PaN (Fm-3m): theory against experiment

Lattice constant a: calculated: r2SCAN 4.946 Å | expt.: 5.047 Å (NaCl type); 5.05 Å